Computed values

We ran PBEsol on InGaTe$_2$ [I4/mcm] (uniaxial [001] strain of +0.8%) and found that its lattice constant a is 8.243 Å, its lattice constant c is 6.732 Å, its density is 6.386 g/cm³, its mean distance to the nearest neighbour is 2.837 Å, its shortest distance from In to its first shell of neighbours is 3.366 Å and its longest distance from In to its first shell of neighbours is 3.472 Å.

When BaSrMn$_2$O$_6$ [P$\bar{6}$m2] (uniaxial [1$\bar{1}$00] strain of +2.4%) is calculated with r2SCAN (remark: not the ground state), the mean transverse strain is -0.472 %.

We ran GFN1-xTB (tight binding) on GeSi2N4 [Pm] (-1.2% biaxial strain in the (100) plane) and found that its electron effective mass is 1.23 electron masses.

We ran r2SCAN on Ag$_6$ZnSi [Pmm2] (+0.75% (001) biaxial strain) and found that its volume is 16.7 Å³ per atom.

We ran r2SCAN on GeSiO$_4$ [Imm2] and found that its computed band gap is 4.92 eV.

When FeCo$_2$Pt [Pmm2] (uniaxial [010] strain of +0.8%) is calculated with LDA, the density of states within about 0.2 eV of the Fermi level is 0.993 states/eV per atom, the spin polarisation near the Fermi level is -45.23 % and the largest spin moment on one atom is 2.616 μB.

We ran PBE on Na$_2$NbPO$_6$ [R32] and found that its formation energy is -1.93 eV per atom.

When MnVN$_2$Br$_2$ [P$\bar{6}$m2] is calculated with rev-vdW-DF2, the density is 4.724 g/cm³, the mean distance to the nearest neighbour is 2.129 Å, the lattice constant a is 3.315 Å, the lattice constant c is 10.85 Å and the mean distance from the Mn site to its 6 nearest neighbours is 2.605 Å.

When Al$_2$AsSb [P4/mmm] (at p = 2 GPa) is calculated with TPSS (remark: doubtful), the mean Fermi velocity is 6.186 10⁵ m/s.

We ran PBEsol+D3 on Bi$_3$As$_5$O$_{12}$ [P1] and found that its electron effective mass is 1.26 electron masses.

When Ga$_7$AlP$_8$ [P$\bar{4}$m2] (+1.2% (001) biaxial strain) is calculated with HSE06@PBE, the computed smallest direct gap is 2.052 eV.

When YSeH [P$\bar{6}$m2] (+0.5% (0001) biaxial strain) is calculated with mBJ+SOC, the electron effective mass is 0.31 electron masses.

We ran PBEsol on tetragonal rutile VO$_2$ and found that its density of states within about 0.2 eV of the Fermi level is 0.507 states/eV per atom, its spin polarisation near the Fermi level is 82.84 % and its largest spin moment on one atom is 0.801 μB.

In the lab, unstrained Cu2SnS3 (Cc) shows a volume of 20.11 Å³/atom (diffraction). We ran PBEsol on Cu2SnS3 [Cm] (+2% uniaxial strain along [100]) and found that its volume is 19.7 Å³ per atom.

When ScIn$_3$N$_4$ [Pm$\bar{3}$m] (-3% (001) biaxial strain) is calculated with PBEsol, the lowest optical phonon at the zone centre (negative if imaginary) is 78.75 cm⁻¹.

When Ge4SSeTe2 [Pm] is calculated with PET-MAD-S 1.6 (machine-learned potential), the lowest optical phonon at the zone centre (negative if imaginary) is 33.77 cm⁻¹.

When CuAgBrI [R3m] is calculated with MACE-MPA-0 (machine-learned potential), the shear modulus (Hill average) is 8.12 GPa, the Young's modulus (Hill average) is 22.56 GPa, the elastic constant C11 is 45.88 GPa, the elastic constant C12 is 24.86 GPa, the elastic constant C13 is 27.82 GPa and the elastic constant C33 is 55.56 GPa.

When WMoRu$_6$ [P$\bar{6}$m2] is calculated with r2SCAN+SOC, the density of states within about 0.2 eV of the Fermi level is 1.012 states/eV per atom.

We ran PBE on CsAgO [I4/mmm] (-1% (001) biaxial strain) (remark: without LO-TO splitting) and found that its highest zone-center phonon is 469 cm⁻¹.

We ran PBE on CdCl$_2$ [P$\bar{3}$m1] (remark: doubtful: it includes the strain energy of another functional's geometry) and found that its energy relative to the R-3m structure is 1.27 meV/atom.

We ran PET-MAD-S 1.6 (machine-learned potential) on LiAgF$_2$ [R$\bar{3}$m] and found that its volume is 11.0 Å³ per atom.

We ran PBE on ThCr2Si2-type BaPd$_2$As$_2$ and found that its volume is 21.9 Å³ per atom.

We ran LDA on Si$_2$N$_2$O [Cmc2$_1$] (at p = 10 GPa) and found that its computed band gap is 5.46 eV.

In experiments on unstrained SnO2 (P42/mnm), the electron mass is 0.3 m_e (density-of-states). We ran WC on rutile SnO$_2$ [P4$_2$/mnm] (+1.5% (110) biaxial strain) and found that its electron effective mass is 0.16 electron masses.